Th5SiS4 [Immm] | DFT-r2SCAN | formation energy per atom -1.80 eV per atom
AgI$_2$ [#12] | r2SCAN+rVV10 | formation energy per atom -0.16 eV per atom
Na$_4$Sr$_2$MgSi$_2$N$_6$ [#12] | DFT-r2SCAN | formation energy per atom -0.80 eV per atom
D023 hafnium trialuminide [#139] | rev-vdW-DF2 | formation energy per atom -0.41 eV per atom [experiment: formation enthalpy = -148 kJ/mol, or -0.384 eV per atom (give or take 0.021, at 300 K, by direct drop calorimetry)]
Cu$_2$HgGeSeS$_3$ [#8] | DFT-HSE06 | formation energy per atom -0.39 eV per atom
SmInS$_3$ [#62] | DFT-r2SCAN | formation energy per atom -1.52 eV per atom
La$_5$Ge$_5$Si$_2$ [#63] | DFT-r2SCAN | formation energy per atom -0.82 eV per atom
Nb2WMo [Fm-3m] | DFT-r2SCAN | formation energy per atom -0.08 eV per atom
La$_3$NS$_3$ [#62] | DFT-r2SCAN | formation energy per atom -2.35 eV per atom
hexagonal osmium diboride | rev-vdW-DF2 | formation energy per atom -0.19 eV per atom
Y$_2$SeO$_6$ [#19] | DFT-r2SCAN | formation energy per atom -2.53 eV per atom
NdBr$_2$Cl [#6] | r2SCAN+rVV10 | formation energy per atom -2.37 eV per atom
SrIr2Si2 [I4/mmm] | DFT-r2SCAN | formation energy per atom -0.96 eV per atom
HfMnGe [#189] | DFT-r2SCAN | formation energy per atom -0.63 eV per atom
Mg5SeS4 [I4/mmm] | DFT-r2SCAN | formation energy per atom -1.62 eV per atom
Nb$_4$AlC$_3$ [#194] | DFT-r2SCAN | formation energy per atom -0.65 eV per atom